Computed values

Task: estimate the PBEsol result for reidite (O4SiZr) (I4_1/a) (+2% biaxial strain parallel to (100)).
Answer: c lattice constant 10.67 Å, ρ 5.063 g cm⁻³, mean nearest-neighbor separation 1.745 Å, smallest first-neighbour distance of oxygen 1.664 Å, longest O–X distance (X = first-shell neighbor) 1.669 Å and strain component in the direction normal to (100) -1.628 %
In experiments on unstrained O4SiZr (scheelite type, I41/a), the density is 5.19 g/cm³. In experiments on unstrained O4SiZr (scheelite, I41/a), c = 10.45 Å.

Q: What does PBEsol give for AgCuAl2 (P-6m2) (+3% biaxial strain in the (10-10) plane)?
A: The c lattice constant is 8.640 Å, the ρ is 6.116 g cm⁻³, the mean nearest-neighbor separation is 2.639 Å, the smallest first-neighbour distance of aluminum is 2.579 Å, the longest Al–X distance (X = first-shell neighbor) is 2.935 Å and the strain component in the direction normal to (10-10) is -2.228 %.

Q: What does PBEsol give for TiBiFe2O6 (R3) (+2.4% uniaxial strain along [1-100]) (remark: not the ground state)?
A: The c lattice constant is 14.07 Å, the ρ is 6.693 g cm⁻³, the mean nearest-neighbor separation is 1.977 Å, the smallest first-neighbour distance of iron is 1.940 Å and the mean lateral strain ε_lat is -0.920 %.

Q: What does PBE give for CGe3 (P-4m2) (+1% [100] uniaxial strain)?
A: The c lattice constant is 5.286 Å, the ρ is 5.404 g cm⁻³, the mean nearest-neighbor separation is 2.194 Å, the smallest first-neighbour distance of carbon is 2.120 Å, the longest C–X distance (X = first-shell neighbor) is 2.134 Å and the mean lateral strain ε_lat is -0.257 %.

Task: estimate the PBE result for Ba2FeO6Ta (P4/mmm) (-2.4% [100] uniaxial strain) (remark: not the ground state).
Answer: c lattice constant 8.641 Å, ρ 7.323 g cm⁻³, mean nearest-neighbor separation 2.148 Å, smallest first-neighbour distance of barium 2.788 Å, longest Ba–X distance (X = first-shell neighbor) 3.099 Å and mean lateral strain ε_lat 0.774 %

Q: What does PBEsol give for GaAlO3 (R3c) (-0.75% biaxial strain in the (10-10) plane)?
A: The c lattice constant is 13.10 Å, the ρ is 5.324 g cm⁻³, the mean nearest-neighbor separation is 1.877 Å, the smallest first-neighbour distance of aluminum is 1.864 Å, the longest Al–X distance (X = first-shell neighbor) is 1.972 Å and the strain component in the direction normal to (10-10) is 0.536 %.

Q: What does r2SCAN give for CNbTa (P3m1) (+1.5% biaxial strain parallel to (10-10))?
A: The c lattice constant is 15.11 Å, the ρ is 11.11 g cm⁻³, the mean nearest-neighbor separation is 2.185 Å, the smallest first-neighbour distance of niobium is 2.195 Å, the longest Nb–X distance (X = first-shell neighbor) is 2.220 Å and the strain component in the direction normal to (10-10) is -1.096 %.

Q: What does r2SCAN give for HfO6Sr2Ti (P4/mmm) (-0.5% [100] uniaxial strain)?
A: The c lattice constant is 4.034 Å, the ρ is 6.415 g cm⁻³, the mean nearest-neighbor separation is 2.141 Å, the smallest first-neighbour distance of oxygen is 1.946 Å, the longest O–X distance (X = first-shell neighbor) is 2.049 Å and the mean lateral strain ε_lat is 0.126 %.

Q: What does PBE give for B4 MgO (-1% biaxial strain parallel to (10-10))?
A: The c lattice constant is 5.062 Å, the ρ is 2.785 g cm⁻³, the mean nearest-neighbor separation is 1.983 Å, the smallest first-neighbour distance of oxygen is 1.983 Å, the longest O–X distance (X = first-shell neighbor) is 2.000 Å and the strain component in the direction normal to (10-10) is 0.958 %.
In the lab, unstrained MgO (periclase, cubic, Fm-3m) shows a density of 3.6 g/cm³.

Q: What does PBE give for LaLuAl2O6 (P-3m1) (remark: doubtful)?
A: The c lattice constant is 11.46 Å and the average distance from the Lu site to its 6 nearest neighbors is 2.273 Å.

Task: estimate the PBEsol result for shandite-type Ni3S2Tl2 (+3% biaxial strain parallel to (10-10)).
Answer: c lattice constant 14.12 Å, ρ 8.992 g cm⁻³, mean nearest-neighbor separation 2.319 Å, smallest first-neighbour distance of thallium 2.675 Å, longest Tl–X distance (X = first-shell neighbor) 2.846 Å and strain component in the direction normal to (10-10) -2.743 %

Q: What does PBE give for Tl (P63/mmc) (-1% biaxial strain in the (0001) plane) (remark: doubtful: the k-mesh, or the interpolation on it, may be too coarse)?
A: The c lattice constant is 5.593 Å, the ρ is 10.93 g cm⁻³, the mean nearest-neighbor separation is 3.478 Å, the smallest first-neighbour distance of thallium is 3.478 Å and the strain component in the direction normal to (0001) is 0.638 %.
Experiment gives unstrained Tl (P63/mmc) a density of 11.8 g/cm³ (298 K). Experiment gives unstrained Tl (α, hcp, P63/mmc) a = 3.456, c = 5.524 Å.

Task: estimate the PBEsol result for As2Fe2K (I4/mmm) (-1% [100] uniaxial strain).
Answer: c lattice constant 13.93 Å, ρ 5.306 g cm⁻³, mean nearest-neighbor separation 2.511 Å, smallest first-neighbour distance of potassium 3.332 Å, longest K–X distance (X = first-shell neighbor) 3.953 Å and mean lateral strain ε_lat 0.410 %
When unstrained As2Fe2K (I4/mmm) is measured, a = 3.825, c = 13.785 Å (1.7 K, neutron powder diffraction).

Task: estimate the PBEsol result for HfTa3NbC5 (I4mm) (-0.75% biaxial strain in the (100) plane).
Answer: c lattice constant 22.18 Å, ρ 13.11 g cm⁻³, mean nearest-neighbor separation 2.205 Å, smallest first-neighbour distance of tantalum 2.186 Å, longest Ta–X distance (X = first-shell neighbor) 2.235 Å and strain component in the direction normal to (100) 0.464 %

Task: estimate the PBEsol result for Sr2HfRuO6 (I4/m) (-2% biaxial strain in the (100) plane).
Answer: c lattice constant 7.879 Å, ρ 7.381 g cm⁻³, mean nearest-neighbor separation 2.085 Å, smallest first-neighbour distance of hafnium 2.004 Å, longest Hf–X distance (X = first-shell neighbor) 2.043 Å and strain component in the direction normal to (100) 1.801 %

Q: What does PBE give for Hf3N5Ti2 (R-3m) (-1% [11-20] uniaxial strain)?
A: The c lattice constant is 38.36 Å, the ρ is 10.69 g cm⁻³, the mean nearest-neighbor separation is 2.199 Å, the smallest first-neighbour distance of titanium is 2.169 Å, the longest Ti–X distance (X = first-shell neighbor) is 2.199 Å and the mean lateral strain ε_lat is 0.254 %.

Task: estimate the PBE result for Ga2AlN3 (P3m1) (+1.2% biaxial strain in the (10-10) plane).
Answer: c lattice constant 15.71 Å, ρ 4.982 g cm⁻³, mean nearest-neighbor separation 1.944 Å, smallest first-neighbour distance of gallium 1.958 Å, longest Ga–X distance (X = first-shell neighbor) 2.003 Å and strain component in the direction normal to (10-10) -0.691 %

Task: estimate the r2SCAN result for CNNbTa (P4/mmm) (+1.2% biaxial strain parallel to (100)).
Answer: c lattice constant 4.511 Å, ρ 11.21 g cm⁻³, mean nearest-neighbor separation 2.219 Å, smallest first-neighbour distance of nitrogen 2.219 Å, longest N–X distance (X = first-shell neighbor) 2.256 Å and strain component in the direction normal to (100) -0.850 %

Q: What does PBE give for Br3Cl3Cs2Sn2 (P-4m2) (+1.2% [100] uniaxial strain)?
A: The c lattice constant is 11.52 Å, the ρ is 3.619 g cm⁻³, the mean nearest-neighbor separation is 3.108 Å, the smallest first-neighbour distance of cesium is 3.996 Å, the longest Cs–X distance (X = first-shell neighbor) is 4.199 Å and the mean lateral strain ε_lat is -0.183 %.

Task: estimate the PBE result for RuAl2 (I4/mmm) (+2% uniaxial strain along [100]).
Answer: c lattice constant 8.421 Å, ρ 6.073 g cm⁻³, mean nearest-neighbor separation 2.617 Å, smallest first-neighbour distance of ruthenium 2.617 Å, longest Ru–X distance (X = first-shell neighbor) 3.213 Å and mean lateral strain ε_lat -0.545 %
Experimentally, unstrained RuAl2 (Fddd) has a density of 6.206 g/cm³ (X-ray).

Q: What does PBEsol give for LaRu3Si2 (P6/mmm) (+4.5% biaxial strain parallel to (0001)) (remark: doubtful)?
A: The c lattice constant is 3.319 Å, the mean nearest-neighbor separation is 2.528 Å, the smallest first-neighbour distance of ruthenium is 2.370 Å, the longest Ru–X distance (X = first-shell neighbor) is 2.370 Å and the strain component in the direction normal to (0001) is -7.648 %.
When unstrained LaRu3Si2 (P6/mmm) is measured, a = 5.676, c = 3.558 Å (powder XRD at room temperature).

Q: What does r2SCAN give for SrCaRu2O6 (I-42m) (+1% uniaxial strain along [100])?
A: The c lattice constant is 7.619 Å, the ρ is 5.966 g cm⁻³, the mean nearest-neighbor separation is 2.059 Å, the smallest first-neighbour distance of strontium is 2.500 Å, the longest Sr–X distance (X = first-shell neighbor) is 3.036 Å and the mean lateral strain ε_lat is -0.318 %.

Q: What does r2SCAN give for CdO2Zn (P4/mmm) (+2.4% biaxial strain parallel to (100))?
A: The c lattice constant is 4.623 Å, the ρ is 7.341 g cm⁻³, the mean nearest-neighbor separation is 2.267 Å, the smallest first-neighbour distance of cadmium is 2.267 Å, the longest Cd–X distance (X = first-shell neighbor) is 2.312 Å and the strain component in the direction normal to (100) is -2.197 %.

Q: What does PBE give for Ba2OTe (R-3m) (-0.75% biaxial strain in the (11-20) plane)?
A: The c lattice constant is 22.32 Å, the ρ is 5.584 g cm⁻³, the mean nearest-neighbor separation is 2.997 Å, the smallest first-neighbour distance of tellurium is 3.387 Å, the longest Te–X distance (X = first-shell neighbor) is 3.411 Å and the strain component in the direction normal to (11-20) is 1.238 %.